Computed values

DFT-PBE predicts that a neutral Mo-on-W antisite in NbWMoSi6 (space group I4mm) (36-atom cell) has a near-Fermi-level density of states (DOS, window half-width ≈ 0.4 eV) of 0.228 states/eV per atom.

PET-OMat-S (machine-learned potential) predicts that a Sb_Ge center in GeSi (space group Imm2, No. 44) ((110)-oriented, in-plane biaxial strain of +1.2%, 1 of 16 sites doped) has a ΔE_sub of 0.8 eV.

DFT-PBEsol predicts that the (10-10) surface plane of MoN₂V (space group P-3m1, No. 164) (film 9.6 angstroms in thickness) has a near-Fermi-level density of states (DOS, window half-width ≈ 0.2 eV) of 0.500 states/eV per atom.

As measured, WC (P-6m2) has a volume of 10.32 Å³/atom (diffraction). DFT-PBE gives hexagonal WC (space group P-6m2) an average volume per atom of 11 Å^3/atom.

PET-OMAD-S+D3(BJ) (machine-learned potential) predicts that the (100) surface plane of silver thiophosphate (space group Pmn2₁, No. 31) (film 3.8 angstroms in thickness) has a surface energy γ of 0.8 J/m2.

In the lab, Mn2P2O7 (C2/m) shows a density of 3.707 g/cm³ (298 K) and a = 6.62, b = 8.578, c = 4.538 Å (powder, 296 K, X-ray diffraction, on the paper's own axes). DFT-PBEsol predicts that thortveitite-type Mn2P2O7 (space group C2/m) (remark: not the ground state) has a mass per unit volume of 3.768 g/cm^3, a ⟨d_NN⟩ of 1.642 Å, a cell parameter a of 6.618 Å, a b of 8.536 Å, a c-axis lattice parameter of 4.544 Å and an angle between the a and c axes of the conventional cell of 102.9 °.

DFT-PBEsol predicts that a (010) thin film of Cu₂Ni (approximately 11 Å thick, with Fe on the outermost Cu sites) has a ⟨d_NN⟩ of 2.457 Å, a thickness d from the bottommost to the topmost atom of 8.830 Å and a nearest-neighbor distance between a substituted site and the rest of the film of 2.436 Å.

DFT-PBE predicts that the (100) surface of Ga4AlP5 (space group I-4m2) (7.8 Å film) has an ionization energy of 5.5 eV.

When undoped ZnO (hexagonal, P63mc) is measured, the band gap is 3.3 eV. GW (G0W0 from PBE) predicts that Mg substituting for Zn in wurtzite ZnO (space group P63mc) (25% Mg) has a calculated width of the largest electronic gap close to E_F of 2.485 eV and a calculated energy separation between the highest filled and lowest empty states of 2.485 eV.

DFT-HSE06 gives the (11-20) surface of AuCrS2 (space group R-3m) (7.1 Å film) a largest local spin magnetic moment μ_spin of 3.188 μB.

DFT-PBE gives the (100) surface of In5N2P3 (space group Imm2) (7.8 Å film) an ionization energy of 5.2 eV.

DFT-r2SCAN predicts that NbSi₄Ti (space group P2₁/m, No. 11) has a cell parameter a of 7.084 Å, a b of 3.577 Å, a c-axis lattice parameter of 7.117 Å, a mass per unit volume of 4.812 g/cm^3, a ⟨d_NN⟩ of 2.499 Å and an angle between the a and c axes of the conventional cell of 104.4 °.

DFT-HSE06 predicts that GeO₄Si (space group P2₁2₁2, No. 18) has a calculated smallest direct gap of 4.782 eV.

PBE+D3(BJ) predicts that a two-dimensional (2D) nanosheet of BiInSe₂Te (space group R3m, No. 160) (2 monolayers) has a ⟨d_NN⟩ of 2.876 Å, a thickness d from the bottommost to the topmost atom of 16.28 Å and an average layer spacing d_avg of 9.508 Å.

Experiment gives GeS2 (I-42d) a volume of 22.88 Å³/atom (diffraction). PBE+D3(BJ) predicts that germanium disulfide (space group P4₂/nmc, No. 137) has an average volume per atom of 22 Å^3/atom.

EAM (force field) gives the (10-10) surface plane of NiPt (space group R-3m, No. 166) (film 5.4 angstroms in thickness) a surface energy γ of 2.6 J/m2.